[WC] ZrAuGa (F-43m) (remark: doubtful): mh* (harmonic average over directions) = 0.273 m₀
[BLYP] Mn2P (I4/mcm) (remark: without LO-TO splitting): maximum zone-center phonon frequency (no LO-TO splitting) = 435 cm-1
[GW (G0W0 from r2SCAN)] Cu2ZnI4 (I-42m), +1% uniaxial strain along [100]: computed band gap = 2.88 eV; vs experimental value: Cu2ZnI4 (I-42m): band gap 3.1 eV (film, optical absorption)
[HISS] Hg3ZnS3Te (Pm, #6): computed band gap = 0.95 eV
[HSE12] SrNi2Si (R-3m, #166): mean atomic volume = 18.1 Å3/atom
[TPSS] PdCu (P4/mmm, #123), cell parameters taken from AuCu: N(E) within ~0.2 eV of EF = 0.634 states/eV per atom, average Fermi velocity = 4.902 10⁵ m/s
[r2SCAN] Rb2CaF4 (I4/mmm, #139): wavenumber of the lowest-lying optical phonon at the Brillouin zone centre (negative if imaginary) = 55.09 cm-1, mean clamped-ion dielectric constant = 2.027, long-wavelength index of refraction (isotropic average) = 1.424, optical anisotropy Δn (ne − no) = 0.005
[r2SCAN+SOC] TiPdAl (P63/mmc, #194), (0001) in-plane biaxial strain of +1%: mean atomic volume = 15.4 Å3/atom